{"formula": "Co5Ge", "sg": "P-62m", "xc": "r2SCAN", "crystallographic density Dx [g/cc]": 9.13, "energy above the convex hull of competing phases [meV atom⁻¹]": 65, "cohesive energy Ec [eV per atom]": 4.55, "Fermi-level density of states [per eV per atom]": 0.86}
{"formula": "Mg8Zn3GaSe12", "sg": "Cm", "xc": "r2SCAN", "effective electron mass mn* in the direction of lowest mass [m_0]": 0.25, "largest principal value of the conduction-band effective mass tensor [m_0]": 0.96, "energy separation to the next conduction band at the CBM [eV]": 0.58, "minimum interband spacing to the next-higher band over near-edge electron states [eV]": 0.57, "absolute CBM offset between spin channels [eV]": 0.00, "smallest principal effective mass of holes [m_0]": 0.44}
{"formula": "CdTe (cadmium telluride)", "sg": "P6_422", "xc": "r2SCAN+rVV10", "ΔEf [eV per atom]": -0.45, "measured": "CdTe (zincblende, F-43m): formation enthalpy = -22.1 kcal/mol"}
{"formula": "HfTa2N5", "sg": "Cmcm", "xc": "r2SCAN", "computed E_gap [eV]": 0.00}
{"formula": "SrC2-II", "sg": "C2/c", "xc": "r2SCAN+rVV10", "crystallographic density Dx [g/cc]": 3.26, "energy above the convex hull of competing phases [meV atom⁻¹]": 28, "cohesive energy Ec [eV per atom]": 5.93, "measured": "SrC2 (I4/mmm): density = 3.26 g/cm³ (X-ray density)"}
{"formula": "Y10Rh3Pd27", "sg": "I4/m", "xc": "r2SCAN", "crystallographic density Dx [g/cc]": 9.89, "energy above the convex hull of competing phases [meV atom⁻¹]": 37, "cohesive energy Ec [eV per atom]": 5.02, "Fermi-level density of states [per eV per atom]": 0.61}
{"formula": "RbLiHfO3", "sg": "C2/c", "xc": "HSE06", "computed minimum vertical gap between the valence and conduction bands [eV]": 5.93}
{"formula": "K2Li4O3", "sg": "I4/mmm", "xc": "GW (G0W0@r2SCAN)", "computed E_gap [eV]": 5.87}
{"formula": "CeHfO4", "sg": "Fd-3m", "xc": "r2SCAN", "bulk modulus B [GPa]": 227}
{"formula": "CuAl2VN4 (112)", "sg": "I-42m", "xc": "r2SCAN", "surface energy [J/m²]": 2.31}
{"formula": "brownmillerite barium indate", "xc": "r2SCAN", "ΔEf [eV per atom]": -2.32}
{"formula": "W2TeS3", "sg": "P6_3/mmc", "xc": "HSE06", "computed E_gap [eV]": 1.44}
{"formula": "HgW2Se2S2", "sg": "Pm", "xc": "r2SCAN", "lowest antisite pair formation energy [eV]": 8.33}
{"formula": "ScPd2", "sg": "I4/mmm", "xc": "r2SCAN", "ΔEf [eV per atom]": -0.80}
{"formula": "BeGe2Si28N40", "sg": "Pm", "xc": "r2SCAN", "crystallographic density Dx [g/cc]": 3.39, "cohesive energy Ec [eV per atom]": 5.88}
{"formula": "Cr2SnO6", "sg": "P42/mnm", "case": "(210) surface", "xc": "r2SCAN", "surface energy [J/m²]": 1.18}
{"formula": "Nb2Mn2FeSi", "sg": "Cmcm", "xc": "r2SCAN", "ΔEf [eV per atom]": -0.33}
{"formula": "SrPbAl4O2(BO3)4", "sg": "P-1", "xc": "r2SCAN", "magnetic moment [μ_B/atom]": 0.00}
{"formula": "Ba3PbZrS6", "sg": "R-3c", "xc": "r2SCAN", "modulus of rigidity [GPa]": 28, "Young's modulus E [GPa]": 72}
{"formula": "HfB12 (hafnium dodecaboride)", "sg": "Fm-3m", "xc": "r2SCAN", "magnetic moment [μ_B/atom]": 0.00}
{"formula": "Hg2GeSiP4", "sg": "I-42m", "xc": "r2SCAN+rVV10", "modulus of rigidity [GPa]": 37, "Young's modulus E [GPa]": 96}
{"formula": "Li9Cu7Te8", "sg": "F-43m", "xc": "r2SCAN+rVV10", "bulk modulus B [GPa]": 55}
{"formula": "Hg2In4Sn2SeS11", "sg": "C2/m", "xc": "r2SCAN+rVV10", "volume per atom [Å³ per atom]": 24.0}
{"formula": "LiZnCl3", "sg": "R-3", "xc": "HSE06", "magnetic moment [μ_B/atom]": 0.00}
{"formula": "CeGdO3F", "sg": "Cmme", "xc": "r2SCAN", "maximum local magnetic moment [Bohr magnetons]": 6.86, "μ0M [T]": 0.00, "FM stabilisation energy against the most favourable competing order [meV per magnetic atom]": -1}
{"formula": "SnSi9 (031)", "sg": "Imm2", "xc": "r2SCAN", "remark": "may be polar", "surface energy [J/m²]": 1.45}
{"formula": "Rb3Mg3CH3Br8", "sg": "Ama2", "case": "gap: HSE06", "xc": "the Bethe-Salpeter equation (on r2SCAN's bands)", "Bethe-Salpeter binding energy Eb of the first singlet exciton [eV]": 0.553, "splitting between the lowest singlet and the lowest bright exciton [meV]": 0.000, "splitting between the lowest singlet and the first non-dark singlet [meV]": 0.000, "total oscillator strength density of the lowest-lying bright exciton [per nm³]": 0.22, "lowest bright exciton oscillator strength for optimally polarised light [per nm³]": 0.6}
{"formula": "Bi2Zr2O7", "sg": "Fd-3m", "xc": "HSE06", "computed minimum vertical gap between the valence and conduction bands [eV]": 4.03, "measured": "Bi2Zr2O7 (defect fluorite, Fm-3m): band gap = 2.27 eV (powder, UV-Vis-NIR diffuse reflectance)"}
{"formula": "MgZn5O6", "sg": "Cm", "xc": "HSE06", "computed minimum vertical gap between the valence and conduction bands [eV]": 2.78, "crystallographic density Dx [g/cc]": 5.20}
{"formula": "CeMgZr3N6", "sg": "P2_1/m", "case": "neutral vacancy on the N sublattice", "xc": "r2SCAN", "remark": "unsure", "ΔM_tot per vacancy [Bohr magnetons]": 0.00}
{"formula": "Mn4ZnC2", "sg": "Pnma", "case": "(100) surface", "xc": "r2SCAN", "work function φ [eV]": 4.56}
{"formula": "C14 MoBe2 (20-21)", "xc": "r2SCAN", "surface energy [J/m²]": 3.21}